First-principles data

Experimentally, PbHfO3 (perovskite, Pbam) has a band gap of 3.4 eV (optical measurement). At the r2SCAN level, lead hafnate (space group C2/m, monoclinic) shows a calculated E_gap of 2.6 eV.
According to MACE-MPA-0 (machine-learned potential), LaScNi₂Sn₂ (space group P3̄m1, trigonal) has a G_H of 41.98 GPa, a Young's modulus (Voigt–Reuss–Hill average) of 108.0 GPa, a C11 of 169.0 GPa, a C12 of 69.70 GPa, a C13 of 49.44 GPa and a C33 of 107.0 GPa.
At the DD-PBE0+SOC level, the Au_{Ag} defect in AgCu₂PS₄ (space group Pmn2₁, orthorhombic) (substituted fraction x = 1/4) shows a calculated widest band gap in the vicinity of the Fermi level of 1.940 eV and a calculated energy separation between the highest filled and lowest empty states of 1.940 eV.
At the PBEsol level, the (110) RuNi₄Ga₅ surface (space group P4/mmm, tetragonal) (6.2 Å thick film) shows a work function of 4.8 eV.